Calculated properties

[r2SCAN-L] Mg₂Zn₄SSe₂Te₃ (Pm, #6): electron effective mass = 0.17 electron masses
[TASK] CdSe (R3m, #160), -3% uniaxial strain along [1-100], other dimensions held: calculated band gap = 2.0 eV; vs lab value: unstrained CdSe (hexagonal, P63mc): band gap = 1.74 eV
[DFT (PBEsol)] WRu (Pm-3m, #221), on the lattice of TiRu: mean distance to the nearest neighbour = 2.639 Å, mean distance from the W site to its 8 nearest neighbours = 2.639 Å
[DFT (r2SCAN)] BeHgMnSe₃ (Imm2, #44), on the lattice of BeHgCdSe3: magnetic moment = 0.8 μB per atom
[hybrid DFT (HSE06)] NaCl-type GaN, -2% uniaxial strain along [001]: calculated smallest direct gap = 4.113 eV; vs lab value: unstrained GaN (wurtzite, P63mc): band gap = 3.3 eV
[PET-OMAD-S (machine-learned potential)] CaMgGe (Pnma, #62): bulk modulus = 47 GPa
[mBEEF] L10 TiIr: density of states within about 0.2 eV of the Fermi level = 0.836 states/eV per atom, mean Fermi velocity = 4.593 10⁵ m/s
[hybrid DFT (HSE06)] Ag₂GaBO₄ (I-4, #82), +1.5% biaxial strain in the (001) plane: calculated band gap = 2.0 eV
[DFT (r2SCAN)] Sr3Y2O6 (I4/mmm), on the lattice of Sr3Sc2O6: mean distance to the nearest neighbour = 2.163 Å, mean distance from the Y site to its 5 nearest neighbours = 2.091 Å
[DFT (r2SCAN)] CdZn₅S₄Se₂ (P3m1, #156), +1.12% shear strain between [11-20] and [1-100]: calculated band gap = 1.3 eV
[TM] Fe₂Si (P-3m1, #164), +0.5% biaxial strain in the (0001) plane: volume = 11 Å³ per atom
[rev-vdW-DF2] Ba₂CoGa (R3m, #160), +1% uniaxial strain along [11-20]: lowest optical phonon at the zone centre (negative if imaginary) = 37.63 cm⁻¹
[hybrid DFT (HSE06)] LaLiSTe (R-3m, #166): calculated band gap = 2.9 eV
[DFT (PBEsol)] K₅LiO₂Po (P4/mmm, #123): bulk modulus = 21 GPa
[PET-OMat-S (machine-learned potential)] WAlO₄ (Cmmm, #65), -1.5% uniaxial strain along [001] (remark: doubtful: it relaxed to a cell whose proportions differ from the given one's by over 8%; without LO-TO splitting): highest zone-center phonon = 828 cm⁻¹
[hybrid DFT (HSE06)] Mg3Zn3S2Se2Te2 (P1) (remark: doubtful: it includes the strain energy of another functional's geometry): energy of mixing from Zn3SSeTe and Mg3SSeTe in the Cm structure = 26.64 meV/atom
[hybrid DFT (HSE06)] Ca2Au (Cmce), +1% uniaxial strain along [100]: calculated band gap = 0.0 eV
[hybrid DFT (HSE06)] RbCs4AuP2 (R-3m): calculated band gap = 1.3 eV
[hybrid DFT (HSE06)] β-cristobalite SiO₂ (I-42d, #122), +2% uniaxial strain along [100]: volume = 16 Å³ per atom; vs lab value: unstrained SiO2 (P3121): volume = 12.62 Å³/atom (diffraction)
[DFT (PBEsol)] La2ZnSi (Fm-3m): formation energy = -0.5 eV per atom
[LDA (VWN)] CdS (P4₂/mnm, #136): calculated band gap = 1.0 eV; vs lab value: CdS (P63mc): band gap = 2.4 eV (bulk)
[DFT (r2SCAN)] Nb₂Si (I4/mcm, #140): density = 7.277 g/cm³, mean distance to the nearest neighbour = 2.613 Å, lattice constant a = 6.180 Å, lattice constant c = 5.111 Å, mean distance from the Nb site to its 15 nearest neighbours = 3.032 Å
[Stillinger-Weber (force field)] Cd2Zn4SeS5 (P1), +3% uniaxial strain along [001]: volume = 22 Å³ per atom
[PBEsol+D3(BJ)] ordered Ge₀.₅Si₀.₅C (P-6m2, #187), +1% uniaxial strain along [11-20], other dimensions held: calculated band gap = 1.5 eV
[DFT (r2SCAN)] TiMoCu (P4/nmm, #129), -0.75% biaxial strain in the (100) plane: volume = 14 Å³ per atom
[DFT (r2SCAN)] ZrTiNb4Mo6 (C2/m): mean distance from the Nb site to its 14 nearest neighbours = 2.975 Å
[hybrid DFT (HSE06)] KLiSO₄ (F-43m, #216): volume = 16 Å³ per atom; vs lab value: KLiSO4 (P63): volume = 14.12 Å³/atom (diffraction)
[BEEF-vdW] γ-H₂CdO₂, +3% biaxial strain in the (001) plane, other dimensions held: energy relative to the unstrained cell = 4.078 meV/atom, mean in-plane stress, positive in tension = 2.288 GPa
[DFT (PBEsol)] CsAgS (P6₃/mmc, #194): bulk modulus = 37 GPa
[DFT (r2SCAN)] AlGeS₂ (R-3m, #166): formation energy = -0.6 eV per atom
[DFT (PBEsol)] Cs5AgO2Te (P4/mmm): volume = 38 Å³ per atom
[PET-OMAD-S (machine-learned potential)] CaIrSn (P4/nmm), at 1.5 GPa: lowest optical phonon at the zone centre (negative if imaginary) = 84.90 cm⁻¹